First-principles data

DFT (PBEsol) gives SnGe4SiN8 (R3m) (remark: without LO-TO splitting) an ω_max(Γ) of 902 1/cm. MACE-MPA-0 (machine-learned potential) predicts that PbSn₄Ge₃ (Pm, No. 6) (remark: without LO-TO splitting) has an ω_max(Γ) of 195 1/cm. PET-MAD-S 1.6+D3(BJ) (machine-learned potential) predicts that Ta₃SeI₇ (P6₃mc, No. 186) (P = 4 GPa) (remark: without LO-TO splitting) has an ω_max(Γ) of 292 1/cm. r2SCAN+D3(BJ)-ATM predicts that HfSnO₄ (F-43m, No. 216) (remark: without LO-TO splitting) has an ω_max(Γ) of 978 1/cm. DFT (PBEsol) predicts that Zr₃HfO₈ (I-42m, No. 121) (P = 6 GPa) (remark: without LO-TO splitting) has an ω_max(Γ) of 703 1/cm. DFT (PBEsol) gives GaScYN₃ (P3m1, No. 156) (-3.6% biaxial strain parallel to (0001), zero out-of-plane strain) (remark: without LO-TO splitting) an ω_max(Γ) of 670 1/cm. PET-OMAD-S (machine-learned potential) predicts that NbTa₃C₄ (Pmmm, No. 47) (remark: without LO-TO splitting) has an ω_max(Γ) of 661 1/cm. GFN1-xTB (tight binding) predicts that SiGe (P3m1) (-0.8% biaxial strain in the (0001) plane) (remark: without LO-TO splitting) has an ω_max(Γ) of 450 1/cm. In the lab, Si0.5Ge0.5 (diamond-type random alloy, Fd-3m) shows a highest zone-centre phonon of 490 cm⁻¹ (film, 300 K, Raman scattering).